Mo$_3$Fe$_2$CoB$_3$ (Amm2) was studied in PBEsol, where its ΔE$_f$ equals -0.43 eV per atom.
Within PBE, tellurium incorporated on the antimony sublattice (site 1 of 2) in Ga$_3$As$_2$Sb (P3m1) (substituted fraction x = 1/6) (remark: doubtful) is found to have a computed electronic gap between occupied and empty levels of 0.000 eV.
Within PBE, the (010) surface of Ag2GeS3 (Cmc21) (6.9 Å film) (remark: doubtful: it includes the strain energy of another functional's geometry) is found to have a surface formation energy of 0.20 J/m².
Within r2SCAN, a (110) slab of V$_2$MoRu (Fm-3m) (slab thickness = 4.2 Å) is found to have an average nearest-neighbour interatomic distance of 2.437 Å, a geometric slab thickness excluding atomic radii of 2.058 Å and a minimum atomic pair distance r$_{min}$ of 2.431 Å.
Within r2SCAN, a (110) slab of rock-salt LaTe (slab thickness = 6.8 Å) is found to have an average nearest-neighbour interatomic distance of 3.161 Å, a geometric slab thickness excluding atomic radii of 4.748 Å and a minimum atomic pair distance r$_{min}$ of 3.065 Å.
A sheet of Sb4Se3Te3 (P-1) (1 layer) was studied in PBE+D3(BJ), where its cleavage energy equals 0.41 J/m².
A neutral germanium-site vacancy in TaGe$_2$ (P3$_2$12) (supercell of 27 atoms, under germanium-rich conditions) was studied in PBEsol, where its E$_{form}$ equals 1.52 eV.
Sn substituting for In in InGa3Se3S (P3m1) (under +2% of biaxial strain in the (0001) plane (on the ordered crystal's own axes), 1 in 4) was studied in PBE+D3(BJ), where its computed largest eigenvalue gap in the neighborhood of the Fermi level equals 0.334 eV and its computed electronic gap between occupied and empty levels equals 0.000 eV.
Within PBE, a (11-20) slab of ordered Ta$_{0.5}$Nb$_{0.5}$N (P-6m2) (slab thickness = 7.3 Å) is found to have a work function Φ of 4.30 eV.
The (11-20) surface of WC-type VN (P-6m2) (5.4 Å film) was studied in MACE-MPA-0 (machine-learned potential), where its surface formation energy equals 2.02 J/m².
Within LDA, a (100) slab of PdNiSi$_2$ (Pmn2$_1$) (slab thickness = 8.5 Å) (remark: doubtful: it includes the strain energy of another functional's geometry) is found to have a surface formation energy of 2.04 J/m².
Within PBEsol, iodine incorporated on the tellurium sublattice in PbSnSeTe (R3m) (substituted fraction x = 1/7) is found to have an a-axis lattice constant of 4.399 Å, a length of lattice vector c of 21.70 Å, a mean dopant–neighbour distance over the 6 closest atoms of 3.339 Å and a lattice volume change on a per-atom basis of 1.217 %.
A (100) slab of Ag$_2$GeO$_3$ (Pmmn) (slab thickness = 7.6 Å) was studied in r2SCAN, where its electron affinity χ equals 5.35 eV.
A two-dimensional (2D) nanosheet of alpha-SnSe (2-layer) was studied in LDA, where its average electron effective mass equals 0.13 m_0.
Within r2SCAN, Hf substituting for Ti in Zr3Ti2Si3 (P63/mcm) (1 in 8) is found to have a DOS near E$_F$ (about ±0.4 eV) of 0.534 states/eV per atom.
A neutral manganese-site vacancy (site 2 of 2) in hausmannite (Mn$_3$O$_4$) (supercell of 28 atoms, under oxygen-rich conditions) was studied in PW91 (remark: doubtful: it includes the strain energy of another functional's geometry), where its E$_{form}$ equals -1.63 eV.
A (010) slab of Li$_3$Al$_2$GaO$_6$ (C2/m) (slab thickness = 4.3 Å) was studied in vdW-DF-C09, where its computed minimum vertical band gap equals 2.400 eV.
A (110) slab of Ba$_2$InBi (Amm2) (slab thickness = 5.4 Å) was studied in PBE, where its computed E$_{gap}$ equals 0.00 eV.
Neutral interstitial hydrogen in Na$_3$As (P6$_3$/mmc) (supercell of 24 atoms, under sodium-rich conditions) was studied in PBE (remark: doubtful: it includes the strain energy of another functional's geometry), where its E$_{form}$ equals 0.99 eV.
Lead incorporated on the antimony sublattice (next to 3 Co and 1 Ni) in Mn$_2$CoNiSb$_2$ (R3m) (substituted fraction x = 1/8) was studied in LDA, where its DOS near E$_F$ (about ±0.4 eV) equals 0.491 states/eV per atom, its near-E$_F$ spin polarization equals 62.92 %, its net spin magnetisation per cell equals 27.25 μ_B and its maximum atom-resolved spin moment equals 3.716 μ_B.
In experiments on WP (Pnma), the volume is 14.39 Å³/atom (diffraction). Within PBEsol, MnP-type WP is found to have an average volume per atom of 14.3 Å^3/atom.
Au substituting for Mg (12-fold site) in Mg2In (P-62m) (16.7% Au) was studied in revPBE, where its DOS near E$_F$ (about ±0.4 eV) equals 0.367 states/eV per atom.
Ag$_2$SiTeO$_6$ (R3) was studied in HSE06@PBE (remark: doubtful), where its computed largest eigenvalue gap in the neighborhood of the Fermi level equals 2.231 eV.
Within PBE, a neutral lead-site vacancy in B1 PbSe (periodic cell with 32 atoms) (remark: doubtful) is found to have a net spin magnetisation per cell of 0.324 μ_B and a maximum atom-resolved spin moment of 0.021 μ_B.